La2Pt2Pd2P3 [I-4m2] was studied in PET-MAD-S 1.6 (machine-learned potential), where its V/N equals 18.9 Å³/atom.

ZnSr₃O₄ [Pm-3m] was studied in DFT-PBEsol, where its lowest zone-center optical phonon frequency (negative if imaginary) equals -257.6 cm⁻¹.

Within WC, Ba3La3InO9 [R3] is found to have a theoretical band-gap energy of 2.76 eV.

MnCo4Te6 [R-3] (-3% biaxial strain in the (0001) plane, other dimensions held) was studied in PET-OMat-S (machine-learned potential) (remark: not the ground state), where its strain energy per atom equals 21.80 meV per atom and its mean in-plane stress (negative in compression) equals -6.300 GPa.

Within HSE06@PBE, hafnon (hafnium silicate) is found to have a theoretical lowest direct bandgap of 7.876 eV.

PtLaSi₂ [Cmcm] was studied in WC, where its theoretical band-gap energy equals 0.00 eV.

PdIrRu₄Ge₂ [P-4m2] (keeping the Fe₄IrPdGe₂ lattice) was studied in DFT-HSE06 (remark: doubtful: it relaxed to a cell whose proportions differ from the given one's by over 8%), where its density of states N(E) averaged over approximately EF ± 0.2 eV equals 0.447 states/eV per atom.

Within QSGW, Cl [Cmce] is found to have a theoretical band-gap energy of 7.43 eV.

Within SCAN, Al₅CuAgRh [P3m1] is found to have a density of states N(E) averaged over approximately EF ± 0.2 eV of 0.327 states/eV per atom.

Within DFT-PBEsol, Mo₁₄NbCu [Cmmm] (under 6 GPa pressure) is found to have a V/N of 15.0 Å³/atom.

Within DFT (LDA), PdCoS₂ [P-6m2] is found to have a density of states N(E) averaged over approximately EF ± 0.2 eV of 0.669 states/eV per atom and a Fermi-surface average of vF of 3.440 10⁵ m/s.

fluorine [I4/mmm] was studied in optB88-vdW, where its density of states N(E) averaged over approximately EF ± 0.2 eV equals 0.586 states/eV per atom and its Fermi-surface average of vF equals 6.434 10⁵ m/s.

Sr2CaSn3O9 [Pm] was studied in rigid-ion Morse (force field), where its B0 equals 153 GPa.

C₄O₂Se₄ [P2₁/c] (+0.75% equibiaxial strain in (010)) was studied in HSE06+D3, where its theoretical band-gap energy equals 3.52 eV.

Within DFT-HSE06, HgPtF₆ [R-3] (+0.8% axial strain in the [0001] direction) is found to have a V/N of 15.0 Å³/atom.

Within DFT-HSE06, AgNiTi₄ [P4/mmm] is found to have a B0 of 134 GPa.

Within vdW-DF-cx, Ta₄Zr₃C₇ [R3m] (-4.5% equibiaxial strain in (0001)) is found to have a density of states N(E) averaged over approximately EF ± 0.4 eV of 0.266 states/eV per atom.

Al₃Ni₂Cr [P4/mmm] (-1% equibiaxial strain in (001)) was studied in DFT-PBEsol (remark: not the ground state), where its density of states N(E) averaged over approximately EF ± 0.4 eV equals 0.646 states/eV per atom, its maximum site-projected spin moment equals 1.709 Bohr magnetons, its strain energy per atom equals 0.619 meV per atom and its mean in-plane stress (negative in compression) equals -0.955 GPa.

Nb2TiN3 [Immm] (-3% biaxial strain in the (100) plane) was studied in DFT-PBEsol, where its V/N equals 9.8 Å³/atom.

Within DFT (LDA), InRu₃Ta₈ [P4/mmm] (remark: doubtful: it includes the strain energy of another functional's geometry) is found to have a formation energy per atom of -0.09 eV atom⁻¹.

RbScTe2 [R-3m] was studied in AM05, where its elastic Debye temperature θD equals 200.1 K.

baddeleyite (zirconium dioxide) (-4.5% axial strain in the [001] direction) was studied in MACE-MPA-0+D3(BJ) (machine-learned potential), where its V/N equals 11.7 Å³/atom. Measurements on unstrained ZrO2 (P21/c) find a volume of 11.72 Å³/atom (diffraction).

Within SevenNet-l3i5 (machine-learned potential), InPdAu₂ [I4/mmm] is found to have a lowest zone-center optical phonon frequency (negative if imaginary) of 44.03 cm⁻¹.

Within r2SCAN+D3(BJ), Ta₈SeS₃ [I4mm] (under 12 GPa pressure) is found to have a length of lattice vector a of 4.621 Å, a cell parameter along the c axis of 17.87 Å, a ρ of 14.13 g cm⁻³, an average distance from each atom to its closest neighbor of 2.560 Å, a shortest Se–neighbor distance in the first coordination shell of 2.576 Å and a maximum distance from Se to its first-shell neighbors of 3.271 Å.